Simulation summary

MACE-MPA-0 (machine-learned potential) predicts that RuNi3GeSi3 (R3) has an energy of formation of -0.44 eV per atom.

DFT (r2SCAN) gives Rh3Co4Ti (Pmm2) (on the lattice of Rh3Co4Ni) (remark: doubtful) a mean distance to the nearest neighbour of 2.521 Å and a mean distance from the Ti site to its 12 nearest neighbours of 2.609 Å.

PET-MAD-S 1.6 (machine-learned potential) gives In₃AlP₂Sb₂ (Cm) a bulk modulus of 55 GPa.

PBEsol+DMFT predicts that ZrTi₂N₃ (I4/mmm) has a largest lasting moment of a d shell in the paramagnet of 0.092 μB, a largest instantaneous moment of a d shell of 1.441 μB and a mass enhancement of the quasiparticles of 1.181.

hybrid DFT (HSE06) gives Cs₂K₂Zn₄Sb₃P (Cm) a calculated band gap of 0.77 eV.

N12 predicts that HfMnSb (P4/nmm) has a volume of 17.7 Å³ per atom.

PET-OMat-S (machine-learned potential) gives Pt₃Te₂ (R32) a bulk modulus of 109 GPa.

PET-OMat-S (machine-learned potential) predicts that Zr₆CrSb₂ (P-62m) has a shear modulus (Hill average) of 46.27 GPa, a Young's modulus (Hill average) of 120.7 GPa, an elastic constant C11 of 160.3 GPa, an elastic constant C12 of 85.04 GPa, an elastic constant C13 of 73.76 GPa and an elastic constant C33 of 141.4 GPa.

hybrid DFT (HSE06) gives α-BaZrP2O8 (C2/m) a volume of 15.1 Å³ per atom.

HSE12s gives La₄SbTe₃ (Cmmm) (on the lattice of La4AsTe3) a density of states within about 0.2 eV of the Fermi level of 0.437 states/eV per atom.

hybrid DFT (HSE06) predicts that Cs₂SrTe₂O₈ (R-3m) has a density of 4.716 g/cm³, a mean distance to the nearest neighbour of 2.024 Å and a lattice constant a of 6.216 Å.

hybrid DFT (HSE06) predicts that Ag₃CrF₇ (Cm) (remark: doubtful: it includes the strain energy of another functional's geometry) has an energy of formation of -1.77 eV per atom.

DFT-PBEsol predicts that CdZnTe2 (P3m1) has a calculated smallest direct gap of 0.748 eV.

SevenNet-0 (machine-learned potential) predicts that Fe2Ni3Cu (P4/mmm) has an energy of formation of 0.01 eV per atom.

DFT (r2SCAN) gives Mg₄ZrAg₅ (P4/mmm) a volume of 18.3 Å³ per atom.

MACE-MPA-0 (machine-learned potential) gives Y3Ni2Au3 (P-62m) a bulk modulus of 90 GPa.

DFT (r2SCAN) gives Hf₃B₂N (P-3m1) a volume of 13.1 Å³ per atom.

LAK predicts that Zr₂Rh₂GaAl (P-6m2) has a density of states within about 0.2 eV of the Fermi level of 0.588 states/eV per atom.

r2SCAN+D3(BJ) gives C₁₀H₆Tl₂F₄N₄ (C2/m) an energy of formation of -0.12 eV per atom.

In experiments on BiS2 (monoclinic high-pressure phase, C2/m), the band gap is 1.1 eV (powder, UV-Vis-NIR spectroscopy). HSE06+D3 gives BiS2 (C2/m) a calculated band gap of 1.91 eV.

DFT-PBEsol gives Sr4CaTe5 (R-3m) a volume of 35.2 Å³ per atom.

DFT (r2SCAN) predicts that Ge₃Si₂C (Cm) (at 6 GPa) has a lattice constant a of 12.09 Å, a lattice constant b of 3.558 Å, a lattice constant c of 5.139 Å, a density of 4.746 g/cm³, a mean distance to the nearest neighbour of 2.104 Å and a shortest distance from Ge to its first shell of neighbours of 1.989 Å.

BEEF-vdW gives GaBAs2 (R3m) a volume of 18.9 Å³ per atom.

DFT (r2SCAN) predicts that Ga₂Al₂B₃As₇ (R3m) has an energy of formation of -0.15 eV per atom.

DFT (r2SCAN) gives BaLuCuS₂Se (Cmcm) an energy of formation of -1.89 eV per atom.

rev-vdW-DF2 predicts that TiSnPtS6 (P3m1) (+1.6% biaxial strain in the (0001) plane, other dimensions held) has a calculated band gap of 0.21 eV.

hybrid DFT (HSE06) predicts that Co₉AgCu₂ (P-1) has a calculated band gap of 0.00 eV.

hybrid DFT (HSE06) predicts that Ni₃GeTe₄ (I-42m) has an energy of formation of -0.08 eV per atom.

In the lab, CaV2O4 (antiferromagnetic low-temperature phase, P21/c) shows an ordered moment of 1.06 μB (for V, neutron powder diffraction). DFT-PBEsol gives CaV₂O₄ (Fd-3m) a largest spin moment on one atom of 1.800 μB.

MACE-MPA-0 (machine-learned potential) gives Co2Pd2GaSb (P-6m2) (remark: without LO-TO splitting) a top optical phonon of 239 cm⁻¹.

DFT-PBEsol predicts that ordered Ta₀.₅Nb₀.₅C (C2/m) (C2/m order) has a density of states within about 0.4 eV of the Fermi level of 0.335 states/eV per atom and an energy relative to the Cm order of 0.650 meV/atom.

PBEsol+DMFT predicts that Cr₄Al₁₁ (P-1) (at 8 GPa) has a calculated band gap of 0.00 eV.